V3WSi2C6 [P3m1], P3m1 order with 0% unlike pairs
functional: DFT-r2SCAN
remark: doubtful: the average over energy may be far from the value at the Fermi level itself, and can even change the other way
electronic DOS in a window of about ±0.4 eV centered on the Fermi energy: 0.468 states/eV per atom

NiTi [P-3], +2% biaxial strain in the (0001) plane
functional: DFT-HSE06
electronic DOS in a window of about ±0.4 eV centered on the Fermi energy: 0.667 states/eV per atom

HfFe6Ge6 [P6/mmm, #191], -2.4% biaxial strain in the (10-10) plane, other dimensions held
functional: SCAN
electronic DOS in a window of about ±0.4 eV centered on the Fermi energy: 0.548 states/eV per atom
near-E_F spin polarization: -13.81 %
largest on-site spin moment: 2.134 μB
observed: HfFe6Ge6 (P6/mmm): ordered moment 1.9 μB (for Fe, at a low temperature, by neutron diffraction, on a powder)

U2Co3Si [P6_3/mmc, #194], +1.2% biaxial strain in the (0001) plane
functional: DFT-PBEsol
electronic DOS in a window of about ±0.4 eV centered on the Fermi energy: 1.601 states/eV per atom
near-E_F spin polarization: 7.92 %
largest on-site spin moment: 0.297 μB
E_strain: 3.789 meV/atom
mean in-plane stress σ_∥ (positive = tensile): 3.928 GPa

Mg3Cu2Zn2P4 [P-3m1], -0.8% uniaxial strain along [11-20]
functional: AM05
electronic DOS in a window of about ±0.4 eV centered on the Fermi energy: 0.066 states/eV per atom

Nb10Si6C [P-31m]
functional: DFT-r2SCAN
electronic DOS in a window of about ±0.4 eV centered on the Fermi energy: 0.451 states/eV per atom

Sc8Pt4Cu2ZnCd [P2/m, #10]
functional: optPBE-vdW
electronic DOS in a window of about ±0.4 eV centered on the Fermi energy: 0.683 states/eV per atom

Pd5AuAgIn5 [Cm, #8], +1% biaxial strain in the (100) plane
functional: OFR2
electronic DOS in a window of about ±0.4 eV centered on the Fermi energy: 0.393 states/eV per atom

Ni2AuCuSn4 [P-31m, #162]
functional: DFT-PBEsol
electronic DOS in a window of about ±0.4 eV centered on the Fermi energy: 0.431 states/eV per atom
highest zone-center phonon frequency of the computed cell: 243.5 1/cm
energy per atom referenced to the P-3m1 atomic arrangement: 8.593 meV/atom

Ta5WRu6 [Immm, #71]
functional: BLYP
electronic DOS in a window of about ±0.4 eV centered on the Fermi energy: 0.550 states/eV per atom

WPt2Al4 [R-3m, #166]
functional: DFT-PBEsol
electronic DOS in a window of about ±0.4 eV centered on the Fermi energy: 0.617 states/eV per atom
Hill shear modulus: 73.15 GPa
modulus of elasticity (Hill average): 192.1 GPa
elastic stiffness coefficient c11: 275.8 GPa
elastic stiffness coefficient c12: 124.7 GPa
elastic stiffness coefficient c13: 113.1 GPa

La2NiO4 [Cmce, #64], at 10 GPa
functional: DFT-r2SCAN
electronic DOS in a window of about ±0.4 eV centered on the Fermi energy: 0.092 states/eV per atom
near-E_F spin polarization: -22.83 %
largest on-site spin moment: 1.621 μB
observed: La2NiO4 (Cmce) at ambient pressure: ordered moment 1.7 μB (for Ni, roughly, by neutron diffraction)

Fe3B [Pnma], +1.5% uniaxial strain along [001], other dimensions held
functional: DFT-r2SCAN
electronic DOS in a window of about ±0.4 eV centered on the Fermi energy: 0.566 states/eV per atom
near-E_F spin polarization: -47.16 %
largest on-site spin moment: 2.588 μB

Sr4MgZn3Ge4 [Imm2]
functional: DFT-PBEsol
electronic DOS in a window of about ±0.4 eV centered on the Fermi energy: 0.255 states/eV per atom
Hill shear modulus: 35.76 GPa
modulus of elasticity (Hill average): 85.37 GPa
Poisson's ratio from the Hill-averaged bulk and shear moduli: 0.194
longitudinal acoustic velocity (polycrystalline average): 4.388 km/s
transverse acoustic velocity v_T in polycrystalline form: 2.704 km/s

La4Zn4Mg3In [Pm, #6], on the lattice of La4Zn4Al3In
functional: DFT-r2SCAN
electronic DOS in a window of about ±0.4 eV centered on the Fermi energy: 0.718 states/eV per atom

Mo3VS2Se6 [Pm, #6], +2.4% biaxial strain in the (001) plane, other dimensions held
functional: rev-vdW-DF2
electronic DOS in a window of about ±0.4 eV centered on the Fermi energy: 0.338 states/eV per atom
E_strain: 14.37 meV/atom
mean in-plane stress σ_∥ (positive = tensile): 4.754 GPa

Mg2Y2Rh4SnSi3 [P1, #1]
functional: vdW-DF2
electronic DOS in a window of about ±0.4 eV centered on the Fermi energy: 0.466 states/eV per atom

Sc2TiN3 [Cmmm, #65]
functional: HSE12s
electronic DOS in a window of about ±0.4 eV centered on the Fermi energy: 0.178 states/eV per atom

ScU3Cu8Si8 [I4mm, #107], +4.5% biaxial strain in the (001) plane
functional: DFT (LDA)
electronic DOS in a window of about ±0.4 eV centered on the Fermi energy: 1.209 states/eV per atom
near-E_F spin polarization: 64.09 %
largest on-site spin moment: 1.806 μB

TaW3S8 [Imm2, #44], at 3 GPa
functional: rev-vdW-DF2
electronic DOS in a window of about ±0.4 eV centered on the Fermi energy: 0.254 states/eV per atom

Ir4SiGe [Pmn21]
functional: v2-sregTM
electronic DOS in a window of about ±0.4 eV centered on the Fermi energy: 0.509 states/eV per atom

ThMn2Si2 [I4/mmm, #139], spins 120° spiral
functional: DFT-r2SCAN
electronic DOS in a window of about ±0.4 eV centered on the Fermi energy: 0.470 states/eV per atom
largest on-site spin moment: 2.235 μB
observed: ThMn2Si2 (tetragonal, I4/mmm): ordered moment 1.75 μB (for Mn)

Hf4AlC3 [P6_3/mmc, #194], -0.5% biaxial strain in the (11-20) plane
functional: DFT-r2SCAN
electronic DOS in a window of about ±0.4 eV centered on the Fermi energy: 0.206 states/eV per atom
E_strain: 0.946 meV/atom
mean in-plane stress σ_∥ (positive = tensile): -2.088 GPa

Ni2Pd8Ga [C2/m, #12], no spin
functional: DFT (LDA)
electronic DOS in a window of about ±0.4 eV centered on the Fermi energy: 1.517 states/eV per atom